Simulation summary

HfMo2Si2C5 [R3m, rhombohedral]; r2SCAN+SOC; cell volume per atom: 12 Å^3/atom
Zr2Co [I4/mcm]; PET-OMat-S (machine-learned potential); cell volume per atom: 19 Å^3/atom [expt.: volume 18.62 Å³/atom (diffraction)]
AgAlO2 [P63/mmc], +2% biaxial strain in the (0001) plane; PET-OMAD-S (machine-learned potential); cell volume per atom: 11 Å^3/atom [expt.: unstrained AgAlO2 (P63/mmc): volume 11.09 Å³/atom (diffraction)]
L12 ZrRh3; PBEsol; cell volume per atom: 15 Å^3/atom [expt.: volume 15.06 Å³/atom (diffraction)]
BaS3 [P-421m]; HISS; cell volume per atom: 25 Å^3/atom [expt.: BaS3 (P21212): volume 24.16 Å³/atom (diffraction)]
N2S3O [Cc, monoclinic], at 8 gigapascals; HSE06+D3(BJ); cell volume per atom: 14 Å^3/atom
Sc2CuAgSn2S6 [Cm, monoclinic]; LC-ωPBE; cell volume per atom: 21 Å^3/atom
K4CuP2S8 [P-1]; MACE-MPA-0+D3(BJ) (machine-learned potential); cell volume per atom: 25 Å^3/atom
Y3Te2Se [P-3m1, trigonal]; AM05; cell volume per atom: 26 Å^3/atom
Ba3Mg3Sb2AsH3 [R3, rhombohedral]; r²SCAN; cell volume per atom: 25 Å^3/atom
La2Au [Fm-3m, cubic]; OFR2; cell volume per atom: 32 Å^3/atom
Mg2Zn4SeS4Te [P3]; HSE06; cell volume per atom: 23 Å^3/atom
YHfIr2 [P4/mmm, tetragonal]; MACE-MPA-0 (machine-learned potential); cell volume per atom: 19 Å^3/atom
PdPtTe2 [C2/m, monoclinic]; PET-MAD-S 1.6 (machine-learned potential); cell volume per atom: 22 Å^3/atom
ordered Si0.125Ge0.875 [P-4m2, tetragonal], at 2 gigapascals; Tersoff (force field); cell volume per atom: 22 Å^3/atom
CsAcSeTe [R3m, rhombohedral]; r2SCAN+D3(BJ)-ATM+SOC; cell volume per atom: 42 Å^3/atom
HfTaSe2Te2 [P-3m1]; r2SCAN+rVV10; cell volume per atom: 26 Å^3/atom
CsRb2InBr3Cl [Pm, monoclinic]; LDA; cell volume per atom: 36 Å^3/atom
BaRhSiGe2 [Fmm2]; PBEsol; cell volume per atom: 20 Å^3/atom
TaVWRu [P4mm], -4.5% uniaxial strain along [110]; r2SCAN+D3(BJ); cell volume per atom: 15 Å^3/atom
Ba2SiO4 [Fddd, orthorhombic]; r2SCAN+rVV10; cell volume per atom: 17 Å^3/atom [expt.: Ba2SiO4 (Pnma): volume 15.84 Å³/atom (diffraction)]
InGeTe3 [P-31m]; r2SCAN+D3(BJ); cell volume per atom: 32 Å^3/atom
Ni2AgAl3 [Cmmm, orthorhombic]; r2SCAN+rVV10; cell volume per atom: 13 Å^3/atom
ordered Mg0.5Cd0.5SiP2 [I-4, tetragonal], -2.4% (001) biaxial strain; r²SCAN; cell volume per atom: 21 Å^3/atom
Pb5C4Ge [I-4m2, tetragonal], -0.5% (001) biaxial strain; r²SCAN; cell volume per atom: 21 Å^3/atom
Ti3WAl2 [P4/mmm, tetragonal]; r2SCAN+SOC; cell volume per atom: 16 Å^3/atom
PbCl4 [I-42m, tetragonal]; vdW-DF-cx; cell volume per atom: 32 Å^3/atom [expt.: PbCl4 (C2/c): volume 30.40 Å³/atom (150 K, diffraction)]
Sc3TiAu4 [P4/mmm]; r²SCAN; cell volume per atom: 19 Å^3/atom
ordered MgSnP1.5Sb0.5 [C2, monoclinic]; SG4; cell volume per atom: 27 Å^3/atom
Y3Sc2InN6 [C2/m, monoclinic]; PBEsol; cell volume per atom: 13 Å^3/atom
CdGa [P-6m2, hexagonal]; MACE-MPA-0 (machine-learned potential); cell volume per atom: 21 Å^3/atom
HfZrSnC [P63mc, hexagonal]; HSE06; cell volume per atom: 18 Å^3/atom